Simulation summary

compound  space group  case  functional  remark  result  expt.
LiNbP2  R-3m  -  PET-MAD-S 1.6 (machine-learned potential)  -  lowest zone-centre optic mode frequency (negative when imaginary) 145.1 cm-1  -
Cd3ZnTe4  Cm  +3% biaxial strain in the (001) plane, other dimensions held  r²SCAN  -  hole effective mass (harmonic mean over directions) 0.253 m_0; average in-plane normal stress (+ tensile, − compressive) 2.478 GPa  -
NaVPO5  C2/c  spins ferromagnetic  r2SCAN+rVV10  doubtful: it includes the strain energy of another functional's geometry  E_form -2.63 eV atom⁻¹  -
AgNiAsCl  R3m  at 20 GPa  PBE+rVV10L  -  DOS near EF (about ±0.2 eV) 0.478 states/eV per atom; Fermi velocity averaged over the Fermi surface 3.700 10⁵ m/s  -
fluorite-type platinum dialuminide  -  -  GGA-PBEsol  -  cell volume per atom 17.1 Å³/atom  volume = 17.20 Å³/atom (diffraction)
HfSi3O8  P3m1  -  r²SCAN  -  average electron effective mass 0.69 m_0  -
LaGaO3  I4/mcm  -  vdW-DF  -  E_form -2.82 eV atom⁻¹  -
W4VN5  I4/m  at 4.5 GPa  MACE-MPA-0 (machine-learned potential)  -  cell volume per atom 9.9 Å³/atom  -